With PBEsol, we obtain for Fe7CoN2 (I4/mmm) a spin polarization P close to the Fermi level of -18.27 %, a modulus of rigidity (Hill average) of 96.29 GPa, a Hill Young's modulus EH of 251.7 GPa, a second-order elastic constant C11 of 329.9 GPa, a second-order elastic constant C12 of 172.7 GPa and a second-order elastic constant C13 of 142.4 GPa.
With SCAN, we obtain for epsilon-dititanium nitride (P4_2/mnm) (+1.5% uniaxial strain along [110], other dimensions held) a density of electronic states g(E) within roughly 0.2 eV on either side of the Fermi level of 0.469 states/eV per atom.
With r2SCAN, we obtain for Hf2TiMnAl3 (P6mm) (+2% uniaxial strain along [11-20], other dimensions held) (remark: doubtful) an average nearest-neighbor distance of 2.675 angstrom, a shortest Hf–neighbor distance in the first coordination shell of 2.963 angstrom and a maximum distance from Hf to its first-shell neighbors of 3.326 angstrom.
Calculations on B4PAsSb2 (Pmm2) (at 6 GPa) with PET-OMat-S (machine-learned potential) yield a volume per atom of 14.8 Å³ per atom.
With LDA, we obtain for Mg2RuInGa2 (C2/m) a density of electronic states g(E) within roughly 0.4 eV on either side of the Fermi level of 0.426 states/eV per atom.
With HSE06+D3, we obtain for AlSCl (P21/m) a theoretical bandgap energy of 5.16 eV.
Calculations on AgRhCuSi (F-43m) with r2SCAN yield a volume per atom of 13.5 Å³ per atom.
With PBEsol+D3(BJ), we obtain for pyrite-type zinc peroxide a theoretical bandgap energy of 2.30 eV. Experiment gives ZnO2 (Pa-3) a band gap of 4.6 eV (nanostructure, optical absorption).
With DD-r2SCANH, we obtain for RbTlS (P3m1) a theoretical bandgap energy of 2.67 eV.
With MS0, we obtain for CaAg2Se2 (I4/mmm) (on the lattice of SrAg2Se2) a median energy of optical excitations of 3.667 eV.
With PET-MAD-S 1.6 (machine-learned potential), we obtain for SrRhGa6 (P4/mmm) a volume per atom of 19.0 Å³ per atom.
With LDA, we obtain for RbTlI2 (R3m) a volume per atom of 41.6 Å³ per atom.
Calculations on K2Li4BiSb (Pmm2) with PBEsol yield an electron effective mass of 0.17 m_0.
With r2SCAN+D3(BJ), we obtain for Sb2Se2Te (R-3m) (at 3 GPa) a lowest ω_opt(Γ) (< 0 if imaginary) of 61.76 1/cm.
With AM05, we obtain for HgAs2 (Pna2_1) an electron effective mass of 0.15 m_0.
With HISS, we obtain for Ge2BiSbSe5 (Cm) an electron effective mass of 0.16 m_0.